When SbFeSe3 (R3, No. 146) (under uniaxial strain of +1.6% in the [11-20] direction) is calculated with PBEsol, the unit-cell edge length c is 16.82 angstrom, the density is 6.211 g/cm^3, the mean NN distance is 2.482 angstrom, the distance from selenium to the closest atom in its first coordination shell is 2.408 angstrom, the longest Se–X distance (X = first-shell neighbor) is 2.885 angstrom and the mean transverse strain ε_trans is -0.576 %.
We ran PBE on Ti2TaNb3N6 (Cm, No. 8) (under biaxial strain of -1.2% in the (100) plane) and found that its theoretical band-gap energy is 0.00 eV.
When GeSb2Te4 (I-4m2, No. 119) is calculated with PBEsol, the ΔHf is 0.00 eV atom⁻¹. Experiment gives GeSb2Te4 (phase not stated) a formation enthalpy of -92 kJ/mol, or -0.136 eV/atom.
We ran rSCAN on WTaC2 (P4/mmm, No. 123) and found that its D(E) averaged from about 0.2 eV below to about 0.2 eV above EF is 0.389 states/eV per atom and its mean Fermi velocity ⟨vF⟩ is 8.490 10⁵ m/s.
When thiogallate-type CdAl2Se4 (under biaxial strain of +1.6% in the (001) plane) is calculated with PBEsol (remark: without LO-TO splitting), the highest Γ-point phonon frequency is 366 1/cm.
When TaNbC2 (Pm) is calculated with r²SCAN, the ΔHf is -0.22 eV atom⁻¹.
We ran WC on MgGeN2 (R-3m, No. 166) and found that its orientationally averaged effective hole mass (harmonic average) is 0.649 m₀, its modulus of rigidity (Hill average) is 151.2 GPa, its Young's modulus (Voigt–Reuss–Hill average) is 355.7 GPa, its single-crystal elastic constant C11 is 431.8 GPa and its single-crystal elastic constant C12 is 100.2 GPa.
When GeSi3O8 (P3, No. 143) (under uniaxial strain of +0.8% in the [0001] direction) is calculated with PBE+D3(BJ), the electron effective mass m* is 0.62 m₀.
When wolframite-type FeWO4 (ferromagnetic) is calculated with PBE, the unit cell dimension a is 4.724 angstrom, the lattice constant b is 5.742 angstrom, the unit-cell edge length c is 4.991 angstrom, the density is 7.450 g/cm^3, the mean NN distance is 1.908 angstrom and the ∠(a, c) of the conventional cell is 90.40 °. As measured, FeWO4 (P2/c) has a = 4.725, b = 5.696, c = 4.95 Å (neutron powder diffraction, on the paper's own axes). As measured, FeWO4 (ferberite, P2/c) has a density of 7.51 g/cm³.
When LuFe4Al8 (I4/mmm, No. 139) is calculated with PBE, the unit cell dimension a is 8.653 angstrom and the unit-cell edge length c is 5.011 angstrom. Experiment gives LuFe4Al8 (I4/mmm) a = 8.687, c = 4.982 Å (CeMn4Al8 type).
When VO2 (P21/c, No. 14) (cell parameters taken from HfO2) is calculated with PBE, the magnetic moment is 0.33 μB per atom.
We ran HSE06@PBE on CdZnSSe (P3m1, No. 156) (under biaxial strain of -0.75% in the (0001) plane) and found that its theoretical minimum direct energy gap is 1.635 eV. Experiment gives Cd0.5Zn0.5S0.5Se0.5 (wurtzite, P63mc) a band gap of 2.43 eV (film, 300 K, optical transmission).
When Al2PAs (Pm) (+1.6% uniaxial strain along [010]) is calculated with PBE, the unit cell dimension a is 6.842 angstrom, the lattice constant b is 4.036 angstrom, the unit-cell edge length c is 9.704 angstrom, the density is 2.972 g/cm^3, the mean NN distance is 2.416 angstrom and the distance from arsenic to the closest atom in its first coordination shell is 2.447 angstrom.
We ran r²SCAN on Co5Pd3Si2Ge2 (Pmm2, No. 25) (under an applied pressure of 4.5 GPa) and found that its magnetic moment is 0.27 μB per atom.
When CsCl-type CuZr is calculated with PBEsol, the ΔHf is -0.11 eV atom⁻¹.
We ran PBEsol on YSc2In2N5 (R-3m, No. 166) (under uniaxial strain of -1% in the [1-100] direction) and found that its mean transverse strain ε_trans is 0.249 %.
When LaH2F (P6/mmm, No. 191) (under uniaxial strain of -2% in the [11-20] direction) is calculated with r²SCAN, the energy difference ΔE with respect to the unstrained lattice is 2.268 meV/atom and the uniaxial stress (tension positive) is -2.081 GPa.
When PdCu3InBi (P-6m2, No. 187) (under an applied pressure of 2 GPa) is calculated with BLYP, the theoretical band-gap energy is 0.00 eV.
When a 2D sheet of NbMoTe4 (+0.5% in-plane biaxial strain) is calculated with PBEsol, the workfunction is 4.90 eV.
When ZnSnCSe (I212121, No. 24) (under uniaxial strain of -0.75% in the [010] direction) is calculated with PBE, the longest C–X distance (X = first-shell neighbor) is 2.182 angstrom and the mean transverse strain ε_trans is 0.280 %.
We ran PBEsol on HfSe (P-6m2, No. 187) (cell parameters taken from HfS) and found that its lowest ω_opt(Γ) (< 0 if imaginary) is 265.5 1/cm.
When Zn5S3Se2 (R3m) is calculated with PBEsol, the volume per atom is 20.5 Å³ per atom.
We ran r²SCAN on NbWMoSi6 (Imm2, No. 44) (under an applied pressure of 4 GPa) and found that its volume per atom is 13.5 Å³ per atom.
We ran LDA on GaAl2 (P-3m1, No. 164) (under biaxial strain of +2.4% in the (0001) plane) (remark: doubtful: the k-mesh, or the interpolation on it, may be too coarse) and found that its avg. in-plane stress (+ = tension) is 1.687 GPa.
We ran r²SCAN on diopside (CaMgSi2O6) (under biaxial strain of +1% in the (001) plane) and found that its electron effective mass m* is 0.45 m₀.
When Ga3Al3N3As2P (P31m, No. 157) (biaxially strained by -3.6% in the (0001) plane, cell otherwise fixed) is calculated with PBEsol, the mean NN distance is 2.016 angstrom, the distance from arsenic to the closest atom in its first coordination shell is 2.308 angstrom and the longest As–X distance (X = first-shell neighbor) is 2.389 angstrom.
When Hf3Ni4 (R-3) is calculated with PET-OMat-S (machine-learned potential), the modulus of rigidity (Hill average) is 42.58 GPa, the Young's modulus (Voigt–Reuss–Hill average) is 117.2 GPa, the single-crystal elastic constant C11 is 212.3 GPa, the single-crystal elastic constant C12 is 134.8 GPa, the single-crystal elastic constant C13 is 119.6 GPa and the single-crystal elastic constant C33 is 241.9 GPa.
When InB3N2P2 (P3m1, No. 156) is calculated with PET-OMat-S (machine-learned potential), the volume per atom is 11.4 Å³ per atom.
When B2NSb (P-6m2, No. 187) is calculated with LDA, the volume per atom is 14.3 Å³ per atom.
When SnZnO2 (P4mm) (at 4 GPa) is calculated with HSE06@PBE, the theoretical band-gap energy is 1.40 eV.
We ran r²SCAN+D4 on In3GaSe4 (P3m1) (+2% biaxial strain in the (0001) plane) and found that its electron effective mass m* is 0.08 m₀.
When Li2TaNbO6 (R3) (+1.6% uniaxial strain along [0001]) is calculated with PBE, the volume per atom is 10.9 Å³ per atom.